Computed values

* In₃Ni₂ [P3̄m1, trigonal]: MACE-MPA-0 (machine-learned potential) volume 18.3 Å³ per atom; vs observed: volume = 17.65 Å³/atom (diffraction)
* La3Pd3As4 [I-43d], Zn substituting for Pd, 16.7% Zn: GGA-PBEsol density of states within about 0.4 eV of the Fermi level 0.636 states/eV per atom